DFT results

According to r²SCAN+rVV10, copper peroxide (Pnnm) has a ρ_calc of 5.79 g/cm3, a decomposition energy (negative if stable) of 315 meV atom⁻¹, an E_coh per atom of 3.53 eV atom⁻¹ and a density of states at the Fermi level of 0.58 per eV per atom. According to r²SCAN, vanadium(II) fluoride (Pnma) has a heat of formation of -2.99 eV atom⁻¹. At the the study of adsorption in HSE06+D4 (starting from r²SCAN's structures) level, CuAlGe2P4(100) surface (I-4) (slab: large) (remark: at this coverage) shows a ΔE_H* (HSE06+D4) of 0.20 eV. When MnWO4 (P2/c) is measured, the ordered moment is 4.5 μB (wolframite, monoclinic P2/c, for Mn, 9 K, neutron diffraction). At the HSE06 level, MnWO4 (P2/c) shows a largest local moment of 4.20 Bohr magnetons, a volume magnetization μ0M of 0.00 T and a ferromagnetic stabilization energy relative to the lowest competing magnetic order of -9 meV per magnetic atom. At the r²SCAN+U level, MnHfO3 (Pba2) shows a bulk modulus B0 of 163 GPa. According to HSE06, YHF2 (P21/m) has a heat of formation of -3.07 eV atom⁻¹. According to r²SCANh, Y4AuTa11O36 (P-1) has a heat of formation of -3.08 eV atom⁻¹. According to r²SCAN+rVV10, Sr9Bi2Te6 (Cmcm) has a heat of formation of -1.71 eV atom⁻¹. At the r²SCAN level, NaTiO(OH)3(0001) surface (R-3) shows a surface energy σ of 0.39 J m-2. At the r²SCAN level, LaAgO3 (Pnma) shows a weighted surface energy γ̄ (Wulff shape) of 0.94 J m-2, an area fraction of the dominant facet family in the Wulff shape of 53 %, an ECS flatness of 1.29, an elongation of the equilibrium morphology of 1.1, a Wulff crystal sphericity of 0.91 and a formation energy ΔEf for a 5 nm crystallite of -1.824 eV atom⁻¹. According to PBEsol, Sc2SbSe (R-3m) has a modulus of elasticity in shear of 46 GPa and a Young's modulus of 116 GPa. According to r²SCAN, ScHf6TaGe16 (C2) has a mean atomic volume of 17.6 Å³ per atom. At the r²SCAN level, GdAl31O48 (P1) shows a modulus of elasticity in shear of 151 GPa and a Young's modulus of 376 GPa. At the r²SCAN level, Sc2Zr10Ga4C7Br (R-3m) shows a decomposition energy (negative if stable) of 30 meV atom⁻¹ and a density of states at the Fermi level of 0.28 per eV per atom. According to r²SCAN, PtBe (P213) has a mean atomic volume of 11.8 Å³ per atom. According to r²SCAN, CrTiO5 (Cc) has a magnetization M of 0.00 μ_B/atom. Measurements on BiPO4 (P21/m) find an optical gap of 4.2 eV (from a Tauc plot for an indirect gap, at an unstated temperature, by diffuse reflectance, on a powder). According to r²SCAN+D4, bismuth phosphate (P21/m) has a computed band gap of 4.52 eV. According to r²SCAN+rVV10, KW4N5(001) surface (P4/mmm) has a surface energy σ of 0.77 J m-2. According to r²SCAN, NdMn6Ge6 (P6/mmm) has a ρ_calc of 7.78 g/cm3, a decomposition energy (negative if stable) of 90 meV atom⁻¹ and a density of states at the Fermi level of 0.35 per eV per atom. As measured, Ca2TiSiO6 (Fm-3m) has a bulk modulus of 188 GPa (ultrasonic interferometry). According to r²SCAN, Ca2TiSiO6 (P21/c) has a bulk modulus B0 of 216 GPa. As measured, CaO2 (I4/mmm) has a formation enthalpy of -2.255 eV/atom (298 K). At the r²SCAN level, calcium peroxide (C2/c) shows a heat of formation of -2.16 eV atom⁻¹. At the the study of doping limits (r²SCAN+rVV10, against HSE06's band edges) level, SiP (C2/m) shows a lowest Fermi level attainable by p-type doping, referenced to the VBM of -0.56 eV, an n-type doping limit below the conduction band minimum of -0.50 eV and a max(n-type doping limit below CBM, p-type doping limit above VBM) of -0.50 eV. According to r²SCAN, NaScTi6N8 (Fm-3m) has a ρ_calc of 4.95 g/cm3, a decomposition energy (negative if stable) of 84 meV atom⁻¹, an E_coh per atom of 6.19 eV atom⁻¹ and a density of states at the Fermi level of 0.32 per eV per atom. According to r²SCAN, La2NS (Fd-3m) has a magnetization M of 0.00 μ_B/atom.